crystal  space group  case  method  remark  volume per atom [Å³ per atom]  observed
MnBaAs  P4/nmm, no. 129  P = 4.5 GPa  HSEsol  doubtful: it relaxed to a cell whose proportions differ from the given one's by over 8%  23.3  -
ordered Hf0.25Zr0.75S0.75Se1.25  Cm, no. 8  P = 2 GPa  r²SCAN+D3(BJ)  -  23.2  -
C28H20F4N6  P21/m, no. 11  -  rVV10  -  10.0  volume = 10.20 Å³/atom (100 K, diffraction)
R-Nb2O5  C2/m, no. 12  (100) biaxial strain, ε = -0.75%  r²SCAN+rVV10  -  13.8  unstrained Nb2O5 (C2/m): volume = 14.64 Å³/atom (diffraction)
Hf12Te3S  P1  -  DFT-PBEsol  -  20.7  -
Ga2Al4AsBi5  P3m1, no. 156  -  DFT (r2SCAN)  -  30.5  -
Hf5C4O  R-3m, no. 166  -1% [11-20] uniaxial strain  DFT-PBEsol  -  12.1  -
ordered Ta0.5Nb0.5Sn2  I422, no. 97  -  DFT-PBEsol  -  21.8  -
AuBa2S2Br  R-3m, no. 166  -  SCAN  -  37.3  -
SC16 GaAs  -  -1.5% [111] uniaxial strain  GFN1-xTB (tight binding)  -  21.9  unstrained GaAs (F-43m): volume = 22.59 Å³/atom (diffraction)
Co4Y3As4  Immm, no. 71  -  hybrid DFT (HSE06)  -  16.5  -
Nb5Ba2O9  P4/mmm, no. 123  (001) biaxial strain, ε = +3%  hybrid DFT (HSE06)  -  13.7  unstrained Nb5Ba2O9 (P4/mmm): volume = 13.29 Å³/atom (diffraction)
C4H12F4O2Se2Sn2  P-1  at 1 GPa  PET-OMat-S+D3(BJ) (machine-learned potential)  -  11.2  -
Ga2SeTe2  R-3m, no. 166  -  DFT (LDA)  -  23.5  -
Mn2Co2Al7  C2/m  +1% biaxial strain in the (001) plane  DFT (r2SCAN)  -  13.8  -
NiZr2Si  Amm2, no. 38  -  DFT-PBEsol  -  17.0  -